Simulation summary

Pt5S7Se3 (P3m1), +0.8% uniaxial strain along [1-100]
functional: rev-vdW-DF2
elastic strain energy: 0.524 meV per atom
uniaxial stress (tension positive): 1.122 GPa

corundum-type In₂O₃ (R3̄c)
functional: PBE
electron band mass: 0.16 m_e
lab value: In2O3 (Ia-3): electron mass 0.3 m_e (density-of-states)

SnGe3S4 (Pm)
functional: B3LYP
remark: doubtful
theoretical direct band gap: 1.162 eV
lab value: Ge0.75Sn0.25S (Pnma): smallest direct gap 1.43 eV (nanostructure, diffuse reflectance)

Si2GeO6 (C222)
functional: PBE0@PBE
theoretical electronic band gap: 7.14 eV

Al2Cu (P-3m1), +1.5% uniaxial strain along [1-100]
functional: PBE
density of states N(E) averaged over approximately EF ± 0.2 eV: 0.242 states/eV per atom
⟨vF⟩: 9.970 10⁵ m/s

AlTlF₄ (P4/mmm)
functional: LDA
V/N: 13.3 Å³/atom
lab value: volume 14.36 Å³/atom (diffraction)

Ti₅Zr₃Si₈ (Pmm2), at 6 GPa
functional: PBE
distance from Si to its farthest first-shell neighbor: 3.154 angstrom
ΔV/V: -4.741 %

AlRuLa₂O₆ (I4/m), -0.5% biaxial strain in the (001) plane
functional: PBEsol
density of states N(E) averaged over approximately EF ± 0.2 eV: 0.432 states/eV per atom
near-EF spin polarization: -84.56 %
largest atomic spin magnetic moment: 0.541 μ_B
elastic strain energy: 0.613 meV per atom
mean biaxial stress (tension positive): -1.732 GPa

GeSiO₄ (P2₁/c), +0.5% uniaxial strain along [100]
functional: PBE
theoretical direct band gap: 2.773 eV

AgInO (C2/c)
functional: SevenNet-0 (machine-learned potential)
remark: without LO-TO splitting
maximum zone-center phonon frequency (no LO-TO splitting): 422 1/cm

antifluorite Na₂Te, +2.4% uniaxial strain along [111]
functional: PBE+D3(BJ)
elastic strain energy: 2.081 meV per atom
uniaxial stress (tension positive): 0.775 GPa

PbSiN₂ (P3m1), +0.5% biaxial strain in the (0001) plane
functional: PBE+rVV10L
theoretical direct band gap: 1.261 eV